Simulation summary

[PBEsol] InPO4 [I-4]: B0 = 17 GPa [experiment: InPO4 (Cmcm): bulk modulus 97 GPa (powder, synchrotron XRD in a diamond anvil cell)]
[HSE06] Rh2PdZn3 [P4/mmm]: E_f = -0.63 eV/atom
[PBEsol+DMFT] B6 Mo1 Sc2 [P6/mmm]: largest screened d-shell local moment in the paramagnetic phase = 0.139 Bohr magnetons, max. d-shell μ_inst = 1.731 Bohr magnetons, quasi-particle mass in units of the bare band mass = 1.103
[HSE06] Al1 Mo2 Rh1 [Pmm2] (remark: doubtful: it includes the strain energy of another functional's geometry): E_f = -0.21 eV/atom
[PBEsol] Al3 As6 Bi1 Ga2 [P3m1]: atomic volume = 24.6 A^3/atom
[OFR2] S2 Se3 Te1 Zn6 [P1] (remark: doubtful: it includes the strain energy of another functional's geometry): mixing energy relative to Zn3SSe2 and Zn3STe2 in the Cc structure = 8.464 meV/atom
[rSCAN] Ag2 Ca1 In1 [Fm-3m], at 3 GPa: atomic volume = 20.6 A^3/atom
[HSE12s] Al2 N4 Sc1 Y1 [C2/m]: calculated band gap = 2.05 eV